Simulation summary

Q: What does DFT (r2SCAN) give for fcc Ir (space group Fm-3m)?
A: The V/N is 14.3 A^3/atom.
As measured, it has a volume of 14.15 Å³/atom (diffraction).

Task: estimate the MACE-MPA-0+D3(BJ) (machine-learned potential) result for Ga5BN6 (space group R3).
Answer: V/N 10.2 A^3/atom

Task: estimate the DFT (PBE) result for ordered BaHf0.5Zr0.5O3 (space group P4/mmm, No. 123).
Answer: lowest zone-center optical phonon frequency (negative if imaginary) 81.05 cm-1

Q: What does PET-MAD-S 1.6 (machine-learned potential) give for MoAl5 (space group P6_322, No. 182)?
A: The ΔHf is -0.26 eV/atom.

Task: estimate the DFT (PBEsol) result for InGa2As3 (space group Imm2, No. 44) (remark: doubtful: it includes the strain energy of another functional's geometry).
Answer: ΔHf -0.26 eV/atom

Task: estimate the PET-OMat-S (machine-learned potential) result for HfTa3Si4 (space group Pm, No. 6) (remark: without LO-TO splitting).
Answer: maximum zone-center phonon frequency (no LO-TO splitting) 436 cm-1

Task: estimate the DFT (PBEsol) result for wurtzite InAs (space group P63mc).
Answer: V/N 28.3 A^3/atom
Measurements on InAs (F-43m) find a volume of 27.79 Å³/atom (diffraction).

Task: estimate the DFT (PBEsol) result for C14 TiZn2 (space group P63/mmc).
Answer: ΔHf -0.19 eV/atom

Task: estimate the DFT (PBE) result for AlSb (space group Cmcm).
Answer: compression modulus 43 GPa
Experimentally, AlSb (F-43m) has a bulk modulus of 58.17 GPa.

Task: estimate the DFT (PBEsol) result for 2H-GaSb.
Answer: mass density 5.572 g/cm³, nearest-neighbor distance averaged over all atoms 2.643 Å, length of lattice vector a 4.307 Å, c 7.103 Å and mean Sb-site bond distance (CN = 4) 2.646 Å
In the lab, GaSb (F-43m) shows a density of 5.619 g/cm³ (single crystal, 293 K).

Task: estimate the LDA+SOC result for Pb2HgSn2Te5 (space group P4mm, No. 99) (at 2 GPa).
Answer: N(E) within ~0.2 eV of EF 0.345 states/eV per atom

Q: What does DFT (r2SCAN) give for Ti5CN4 (space group R-3m) (remark: doubtful: it includes the strain energy of another functional's geometry)?
A: The ΔHf is -1.81 eV/atom.